Computed values

Formula	Symmetry	System	Functional	Remark	Result	observed
Pd2SnGe	Pmn21	-	DFT-LDA	-	volume per atom 17.0 Å³/atom	-
BiSbAs2O8	Pm	Si substituting for As (site 2 of 2), 1 in 6	rVV10	-	unit-cell edge length a 4.852 angstrom; lattice parameter b 7.210 angstrom; cell parameter along the c axis 5.107 angstrom; mean dopant-site bond length (CN = 4) 1.650 angstrom; relative change in volume per atom -1.921 %	-
ordered In0.5Ga0.5Se	R3m	2D sheet, N = 3 layers	MS2	doubtful	IP 5.85 eV	-
PtS2	P-3m1	2D sheet, 1 ML	PBE+D3(BJ)	-	energy of cleavage 0.57 J/m2	-
Cu4KS3	P4/mmm	-	r2SCAN meta-GGA	-	unit-cell edge length a 3.853 angstrom; cell parameter along the c axis 9.312 angstrom	a = 3.899 Å
Li2O6SbTa	R-3	(11-20) surface plane, 10.4-Å-thick slab	MACE-MPA-0 (machine-learned potential)	-	surface energy per unit area 1.11 J/m2	-
GeNiPtSi	P4mm	(110) surface plane, 7.0-Å-thick slab	GGA-PBEsol	-	average nearest-neighbor distance 2.413 angstrom; vertical distance between the film's topmost and bottommost nuclei 4.801 angstrom; min. internuclear distance 2.361 angstrom	-
BaSrHfZrO6	C2/c	-	HSE06 hybrid DFT	doubtful: it includes the strain energy of another functional's geometry	ΔH_mix relative to BaSrHf2O6 (Cmcm) and BaSrZr2O6 (Cmcm) 0.174 meV/atom	-
PdNiSi2	P21/m	-	DFT-LDA	-	volume per atom 12.9 Å³/atom	-
PbGePBr	Pmn21	sheet, 1 layer	rev-vdW-DF2	-	average nearest-neighbor distance 2.642 angstrom; vertical height h between the lowest and highest atoms 9.294 angstrom; unit-cell edge length a 3.869 angstrom; lattice parameter b 4.548 angstrom	-
InGa2Al2As5	R3m	(11-20) surface, 6.1 Å film	GGA-PBEsol	-	theoretical bandgap energy 0.24 eV	-
TiSiC2	P63mc	(11-20) surface, 6.4 Å film	GGA-PBE	-	IP 4.16 eV	-
NbW2	I4/mmm	(100) surface plane, 8.0-Å-thick slab	GGA-PBE	-	DOS near EF (about ±0.2 eV) 1.062 states/eV per atom	-
C3Ge2Si	Cm	-	GGA-PBE	-	lowest q = 0 optical phonon frequency ν_opt (minus sign if imaginary) 167.8 1/cm	-
AlN4Sc2Y	P1	-	MACE-MPA-0 (machine-learned potential)	-	Hill shear modulus 112.3 GPa; VRH-averaged elastic modulus E 268.6 GPa; highest Γ-point phonon frequency of the simulation cell 648.0 1/cm; ΔH_mix relative to YSc3N4 (C2/m) and YAl3N4 (C2/m) 58.79 meV/atom; νH 0.196; polycrystalline longitudinal sound velocity 8.096 km/s	-
Si2N2O	Cmc21	(010) surface, 11.0 Å film	HSE06@PBE	-	theoretical smallest direct gap 4.780 eV	-
AlCrMo	I4mm	(110) surface plane, 8.8-Å-thick slab	GGA-PBE	doubtful	DOS near EF (about ±0.2 eV) 0.800 states/eV per atom	-
As2PbPd2	P4/nmm	(100) surface plane, 6.6-Å-thick slab	GGA-PBE	-	average nearest-neighbor distance 2.596 angstrom; vertical distance between the film's topmost and bottommost nuclei 5.063 angstrom; min. internuclear distance 2.451 angstrom	-
ordered CdS0.25Se0.25Te0.5	R3m	Cd_i^0, cell size N_atoms = 32	GGA-PBE	doubtful	total magnetic moment per cell 0.210 Bohr magnetons; maximum spin magnetic moment on a single atom 0.089 Bohr magnetons	-
ordered ScGa0.5Al0.5O3	Cm	-	MACE-MPA-0 (machine-learned potential)	-	K0 146 GPa	-
r-BN	-	2D sheet, 1 ML	DFT-LDA	-	energy of cleavage 0.16 J/m2	-
ordered Ta0.5Nb0.5	Pm-3m	(110) surface plane, 13.9-Å-thick slab	RPBE	-	DOS near EF (about ±0.2 eV) 1.305 states/eV per atom	-
ordered W0.5Mo0.5Se0.5Te1.5	P3m1	F_i^0, cell size N_atoms = 24	GGA-PBEsol	doubtful: the moment doesn't fit the electron count, so bands are partly filled on this k-mesh	total magnetic moment per cell 0.558 Bohr magnetons; maximum spin magnetic moment on a single atom 0.187 Bohr magnetons	-
F6LiNb	R-3	V_Li^0, cell size N_atoms = 32	GGA-PBEsol	-	total magnetic moment per cell 1 Bohr magnetons; maximum spin magnetic moment on a single atom 0.084 Bohr magnetons	-